HSE06+D3 run on C6H8N10O10 [P-1], +0.8% biaxial strain in the (010) plane finished: average volume per atom = 10 A^3/atom; vs measured: unstrained C6H8N10O10 (P-1): volume = 10.11 Å³/atom (173 K, diffraction)
optB88-vdW run on Hf4MgGaN2 [P-6m2] finished: average volume per atom = 16 A^3/atom
r²SCAN run on rhombohedral GaAl3BAs5 [R3m, rhombohedral], R3m order with 14% unlike pairs finished: average volume per atom = 21 A^3/atom
PET-OMat-S (machine-learned potential) run on orthorhombic Sc2PSe [Pmmn, orthorhombic] finished: average volume per atom = 20 A^3/atom
HSE06+D3 run on orthorhombic SeO2 [P212121, orthorhombic], at 1 GPa finished: average volume per atom = 14 A^3/atom; vs measured: SeO2 (P42/mbc) at ambient pressure: volume = 14.75 Å³/atom (286 K, diffraction)
GGA-PBEsol run on GaAl3NAs3 [P3m1] finished: average volume per atom = 19 A^3/atom
r2SCAN+rVV10 run on PtMoS4 [C2/m] finished: average volume per atom = 19 A^3/atom
r2SCAN+rVV10 run on rhombohedral intermetallic YPt2NiGa4 [R-3m, rhombohedral] finished: average volume per atom = 16 A^3/atom